Computed values

Within r2SCAN+rVV10, Pt$_2$HgI$_6$ (No. 14) is found to have a cell volume per atom of 35.8 Å³/atom.

Within PBE, Lu4Ta2O11 (P-1) is found to have a cell volume per atom of 12.6 Å³/atom.

RhBiS (No. 198) was studied in r2SCAN+D4, where its cell volume per atom equals 19.5 Å³/atom.

Within r²SCAN, Al$_4$NiY$_2$Si$_2$ (No. 139) is found to have a cell volume per atom of 17.9 Å³/atom.

Measurements on SrSi2 (P4332) find a volume of 23.04 Å³/atom (diffraction). cubic strontium disilicide was studied in r²SCAN, where its cell volume per atom equals 23.4 Å³/atom.

Lu$_2$Rb$_3$Br$_9$ (No. 164) was studied in r2SCAN+rVV10, where its cell volume per atom equals 34.0 Å³/atom.

Within r2SCANh, YBaCsCl$_6$ (No. 174) is found to have a cell volume per atom of 27.7 Å³/atom.

Within r2SCAN+rVV10, Cs$_2$GeI$_4$Br$_2$ (No. 44) is found to have a cell volume per atom of 39.1 Å³/atom.

Within r²SCAN, Zr2ThH7 (No. 109) is found to have a cell volume per atom of 9.7 Å³/atom.

RhCs$_2$S$_2$ (No. 72) was studied in r2SCAN+rVV10, where its cell volume per atom equals 30.9 Å³/atom.

Within PBE, ScYAs (No. 139) is found to have a cell volume per atom of 22.4 Å³/atom.

Au$_2$AgKSe$_2$ (No. 12) was studied in HSE06, where its cell volume per atom equals 30.9 Å³/atom.